DFT results

hexagonal La2O3, -0.75% uniaxial strain along [1-100] by GGA-PBEsol → V/N 15.9 Å3/atom [measured: unstrained La2O3 (Ia-3): volume 18.62 Å³/atom (diffraction)]
MgHfAuZn (F-43m, no. 216) by HSE → V/N 18.0 Å3/atom
Be2HF3 (C2) by GGA-PBEsol → V/N 11.9 Å3/atom
TiTe2 (Pbcn) by N12 → V/N 25.5 Å3/atom [measured: TiTe2 (P-3m1): volume 26.76 Å³/atom (diffraction)]
ordered Sn0.4Ge0.2Si0.4 (R-3m, no. 166), +1.6% biaxial strain in the (0001) plane by GGA-PBEsol → V/N 26.5 Å3/atom
TaNbWAg3 (Pm, no. 6) by GGA-PBEsol → V/N 16.5 Å3/atom
Cd2Sc3InO8 (R-3m), -3.6% biaxial strain in the (0001) plane by GGA-PBEsol → V/N 12.5 Å3/atom
TaNbW2Mo8 (P-1) by HSE → V/N 15.8 Å3/atom
BaBi2S2O4 (C2, no. 5) by SevenNet-0 (machine-learned potential) → V/N 21.4 Å3/atom
MgRuO4 (Pnc2, no. 30), -0.8% biaxial strain in the (001) plane by HSE → V/N 10.6 Å3/atom
NaRb2TlI6 (R-3, no. 148) by r²SCAN → V/N 43.9 Å3/atom
HgPb3STe3 (R3m, no. 160) by HISS → V/N 40.3 Å3/atom
Nb10GaGe (C2/m, no. 12) by r²SCAN → V/N 17.5 Å3/atom
RuAl2 (I4/mmm, no. 139), +1.5% uniaxial strain along [001] by AM05+SOC → V/N 13.7 Å3/atom
ordered GaSe0.5S0.5 (P1, no. 1) by DFT-LDA → V/N 22.3 Å3/atom
Ba2AuCuP2 (P-6m2, no. 187) by HSE → V/N 24.7 Å3/atom
Sc2TeS (R3m), -1% biaxial strain in the (11-20) plane by PET-OMat-S (machine-learned potential) → V/N 21.0 Å3/atom
Ti2SnPtSe8 (P2/m, no. 10) by HSE06+D3(BJ) → V/N 21.5 Å3/atom
LaScF6 (Fm-3m, no. 225) by GGA-PBEsol → V/N 20.3 Å3/atom
SbInS3 (R3c, no. 161) by revTPSS → V/N 25.2 Å3/atom
Ba2CdTeO6 (R-3, no. 148), +2.4% biaxial strain in the (0001) plane by r²SCAN → V/N 15.1 Å3/atom
LaCr2Si2C (P4/mmm, no. 123) by GGA-PBEsol → V/N 14.1 Å3/atom
CuGaW2O6 (R3, no. 146), +0.8% biaxial strain in the (0001) plane by HSE → V/N 10.6 Å3/atom
ScGaAlN3 (I4mm, no. 107), +1.6% uniaxial strain along [001] by GGA-PBEsol → V/N 9.8 Å3/atom